Computed values

With GFN1-xTB (tight binding), we obtain for TiPtS2Se2 (P-3m1) (at 4.5 GPa) (remark: doubtful: it relaxed to a cell whose proportions differ from the given one's by over 8%) a volume per atom of 16.7 Å3/atom.

With SCAN, we obtain for β-AgMgSb a volume per atom of 21.9 Å3/atom. In experiments on AgMgSb (I-4c2), the volume is 22.27 Å³/atom (diffraction).

Calculations on trigonal Ga2In2PSb3 (P3m1) with vdW-DF2 yield a volume per atom of 34.0 Å3/atom.

Calculations on trigonal Ga2Al2SrBaO8 (P-3) (+0.5% biaxial strain in the (0001) plane) with r2SCAN+SOC yield a volume per atom of 14.1 Å3/atom.

With HSE06+D3, we obtain for β-GaSe (P63/mmc) (+1.5% uniaxial strain along [1-100]) a volume per atom of 25.3 Å3/atom. In the lab, unstrained GaSe (P63/mmc) shows a volume of 24.13 Å³/atom (diffraction).

With SCAN+rVV10, we obtain for monoclinic Sn2Lu2O7 (C2/m) a volume per atom of 15.3 Å3/atom.

With optB88-vdW, we obtain for monoclinic ThLi2GeSe4 (P2/m) a volume per atom of 23.7 Å3/atom.

Calculations on orthorhombic GaTaHf (Fmmm) with r2SCAN yield a volume per atom of 18.0 Å3/atom.

With OFR2, we obtain for WC-type ZrTe (-1.5% uniaxial strain along [11-20]) a volume per atom of 23.5 Å3/atom. Experiment gives unstrained ZrTe (P-6m2) a volume of 23.68 Å³/atom (diffraction).

Calculations on In2GaTeSe2 (P3m1) (+0.8% uniaxial strain along [11-20]) with r2SCAN+D3(BJ) yield a volume per atom of 29.9 Å3/atom.

With HISS, we obtain for triclinic Ga2CdZn3P2N8 (P1) a volume per atom of 10.8 Å3/atom.

With HISS, we obtain for trigonal In3N2P (P3m1) (+2% uniaxial strain along [11-20]) a volume per atom of 18.2 Å3/atom.

With MACE-MPA-0 (machine-learned potential), we obtain for rhombohedral PbSnNi2O6 (R3) a volume per atom of 11.9 Å3/atom.

With PBEsol, we obtain for tetragonal AlV3 (P4/mmm) (-2.4% biaxial strain in the (100) plane) a volume per atom of 13.2 Å3/atom.

With LDA, we obtain for cubic AuMoTa2 (Fm-3m) a volume per atom of 16.5 Å3/atom.

Calculations on trigonal BeHg2SSe2 (P3m1) with HSE06 yield a volume per atom of 24.0 Å3/atom.

Calculations on Y2AlInBr8 (P-1) with rVV10 yield a volume per atom of 34.3 Å3/atom.

With PBEsol+D3(BJ), we obtain for rhombohedral Sn2TeS3 (R-3m) a volume per atom of 24.2 Å3/atom.

Calculations on orthorhombic MoHfSi4C6 (Pmm2) with PBEsol yield a volume per atom of 11.5 Å3/atom.

Calculations on rhombohedral AuBa2As (R-3m) with PET-OMAD-S (machine-learned potential) yield a volume per atom of 36.0 Å3/atom.

With LDA, we obtain for A15 SnTa3 (-3.6% biaxial strain in the (001) plane) a volume per atom of 17.0 Å3/atom. In experiments on unstrained SnTa3 (Pm-3n), the volume is 18.36 Å³/atom (diffraction).

Calculations on rhombohedral Sn3SeS5 (R3) (-0.75% uniaxial strain along [11-20]) with r2SCAN+D3(BJ) yield a volume per atom of 23.5 Å3/atom.

With MACE-MPA-0 (machine-learned potential), we obtain for Ba2ZrTiO6 (Fm-3m) (+1.5% uniaxial strain along [111]) a volume per atom of 14.3 Å3/atom.

Calculations on monoclinic BeMg2Te3 (Cc) with HSEsol+SOC yield a volume per atom of 28.9 Å3/atom.

Calculations on tetragonal FeCuSrB2 (I-4m2) with HSE06 (remark: doubtful) yield a volume per atom of 15.0 Å3/atom.

Calculations on Mg3Y6Al2In (Immm) with HSE12s yield a volume per atom of 25.5 Å3/atom.

Calculations on tetragonal Y2AsO2 (I4/mmm) with SCAN+rVV10 yield a volume per atom of 18.0 Å3/atom.

With rev-vdW-DF2, we obtain for 2H-WSe2 (at 1.5 GPa) a volume per atom of 20.0 Å3/atom. Experiment gives WSe2 (P63/mmc) at ambient pressure a volume of 20.15 Å³/atom (diffraction).

Calculations on cubic AuFe4Ti (F-43m) with r2SCAN (remark: doubtful) yield a volume per atom of 13.4 Å3/atom.

Calculations on trigonal Mo3TiSi2C6 (P3m1) (+0.75% uniaxial strain along [0001]) with HISS+SOC yield a volume per atom of 11.7 Å3/atom.

With SevenNet-l3i5 (machine-learned potential), we obtain for orthorhombic Cu2SiS3 (Cmc21) (-1% biaxial strain in the (001) plane) a volume per atom of 17.6 Å3/atom.

With r2SCAN+SOC, we obtain for monoclinic Sn2SrBa3S8 (C2) a volume per atom of 29.8 Å3/atom.